DFT results

At the PET-OMAD-S (machine-learned potential) level, InTl4AlSb6 [Cm] shows a Voigt–Reuss–Hill shear modulus of 17.14 GPa, an isotropic Young's modulus in the Voigt–Reuss–Hill (VRH) scheme of 44.90 GPa, a Poisson's ratio (Hill) of 0.310, a polycrystalline longitudinal sound velocity of 3.045 km/s, a transverse acoustic velocity vT in polycrystalline form of 1.599 km/s and a Debye temperature (elastic) of 162.9 K.
According to HSE06@PBE, a sheet of BN (+1.5% biaxial strain in its plane) has an electron affinity χ of 1.00 eV.
According to PET-OMat-S (machine-learned potential), Na2TaNbO6 [R3] ((0001) in-plane biaxial strain of +1.5%, no out-of-plane cell relaxation) has a lowest optical phonon frequency at Γ (imaginary shown as negative) of 131.2 cm-1.
At the PET-OMat-S (machine-learned potential) level, Ru2Rh [Cmcm] (-2.4% [100] uniaxial strain, lateral dimensions fixed) shows a strain-induced change in total energy of 12.97 meV per atom and a uniaxial stress σ (positive in tension) of -13.15 GPa.
According to PBEsol, Mg3S2Se [P3m1] has a volume per atom of 23.7 A^3/atom.
According to r2SCAN, ScZn3B [Pm-3m] has an E_f of 0.21 eV/atom.
According to GFN1-xTB (tight binding), Ga3YN4 [P-43m] (lattice parameters set to Ga3InN4 values) has a polycrystalline longitudinal sound velocity of 4.013 km/s, a transverse acoustic velocity vT in polycrystalline form of 2.399 km/s and a Debye temperature (elastic) of 329.5 K.
At the PBE level, Y2GaInN4 [I-4m2] shows a me* of 0.21 m₀.
At the r2SCAN level, Ca2Y2CAs2 [P-6m2] (shear strain of +4.5% between the [0001] and [1-100] directions) (remark: doubtful: so small a gap may close between the k-points) shows a calculated energy band gap of 0.04 eV.
At the PBEsol level, GeTiO4 [P63mc] (remark: without LO-TO splitting) shows an ω_max(Γ) of 1028 cm-1.
According to PBE, Hf2Ti3N5 [R-3m] (-1% isotropic strain within the (0001) plane) has a density of states within about 0.2 eV of the Fermi energy of 0.388 states/eV per atom, a strain-induced change in total energy of 3.416 meV per atom and an average in-plane stress (tensile positive) of -5.041 GPa.
According to LDA, Ge2SiN4 [Cc] ((100) in-plane biaxial strain of +3%, no out-of-plane cell relaxation) has a me* of 0.27 m₀.
At the PBE level, a nanosheet of CuSnO2 shows an E_f of -0.73 eV/atom.
According to rev-vdW-DF2, TaNbAl10 [P312] has a volume per atom of 16.2 A^3/atom.
According to PBE, Cs2AuMnCl6 [P-3m1] (at 6 GPa) has a unit-cell parameter a of 6.821 Å, a c lattice constant of 5.954 Å, a calculated density of 5.055 g/cc, an average nearest-neighbor distance of 2.653 Å, a shortest Au nearest-neighbour distance of 2.620 Å and a maximum distance from Au to its first-shell neighbors of 2.620 Å.
At the PBEsol level, Co3PdB2 [Fmm2] (+3% [001] uniaxial strain, lateral dimensions fixed) shows a density of states within about 0.2 eV of the Fermi energy of 1.225 states/eV per atom, a spin polarization near the Fermi level of -56.98 %, a largest single-site spin moment (m_max) of 1.030 μB and a uniaxial stress σ (positive in tension) of 10.54 GPa.
At the LDA level, Pb2ZrTiO6 [Fm-3m] shows a calculated smallest valence-to-conduction band gap at the same k-point of 2.293 eV.
According to PBE, Ca2OF2 [Cmmm] (lattice parameters set to Sr2OF2 values) has a calculated smallest valence-to-conduction band gap at the same k-point of 3.194 eV.
At the PBE level, SnGeSi2O8 [P1] (-0.8% uniaxial strain along [001]) shows a unit-cell parameter a of 5.357 Å, a b-axis lattice constant of 5.584 Å, a c lattice constant of 7.268 Å, a calculated density of 2.957 g/cc, an average nearest-neighbor distance of 1.678 Å and a shortest Sn nearest-neighbour distance of 1.930 Å.
Experimentally, NaMgF3 (Pnma) has a volume of 11.15 Å³/atom (25 K, diffraction). According to r2SCAN, cubic perovskite NaMgF3 has a volume per atom of 11.7 A^3/atom.
At the PBE level, HfSnS4 [Cmmm] shows a density of states within about 0.2 eV of the Fermi energy of 0.085 states/eV per atom.
According to r2SCAN, BaSc2B2O7 [R32] has a volume per atom of 17.8 A^3/atom.
According to PET-OMAD-S+D3(BJ) (machine-learned potential), SiO2 [Fd-3m] (+1% biaxial strain in the (111) plane, other dimensions held) has a strain-induced change in total energy of 3.660 meV per atom and an average in-plane stress (tensile positive) of 3.363 GPa.
At the PET-OMat-S (machine-learned potential) level, NaTl-type LiCd [Fd-3m] (remark: without LO-TO splitting) shows an ω_max(Γ) of 305 cm-1.
At the PBEsol level, Tl2ClI [Amm2] (uniaxially strained by -1.5% along [100]) shows a me* of 0.31 m₀.
According to PBE+D3(BJ), Bi2Te [P4/nmm] has a calculated energy band gap of 0.00 eV.
According to PET-MAD-S 1.6 (machine-learned potential), GeSi4C5 [R3m] has a volume per atom of 10.7 A^3/atom.
At the PET-MAD-S 1.6 (machine-learned potential) level, MoVC2 [Pmma] (+1% biaxial strain in the (010) plane) shows a strain-induced change in total energy of 4.055 meV per atom and an average in-plane stress (tensile positive) of 6.447 GPa.
According to PBE, Ge3Si5 [P3m1] has a calculated smallest valence-to-conduction band gap at the same k-point of 0.295 eV.
At the PBE level, hexagonal MnCoGe [P63/mmc] shows a calculated energy band gap of 0.00 eV.
At the PBE level, LuIn3 [Pm-3m] shows a bulk elastic modulus of 53 GPa.
At the rev-vdW-DF2 level, GaB5N3As3 [P-6m2] (remark: doubtful: the gap is so narrow that the bands may be inverted) shows a me* of 0.47 m₀.